First-principles data

ScOs2 (No. 227); r²SCAN; incompressibility 249 GPa
orthorhombic bismuth(III) selenide (No. 62), (001) biaxial strain, ε = +1.5%; MACE-MPA-0 (machine-learned potential); V/N 31 Å³/atom [experiment: unstrained Bi2Se3 (Pnma): volume 28.11 Å³/atom (diffraction)]
Hf3NbSe8 (No. 187); r2SCAN+D3(BJ); DOS within ~0.4 eV of EF 0.326 states/eV per atom
C28H16S2 (No. 14), under an applied pressure of 1.5 GPa; r2SCAN+D3(BJ) (remark: without LO-TO splitting); highest Γ-point phonon frequency 3279 1/cm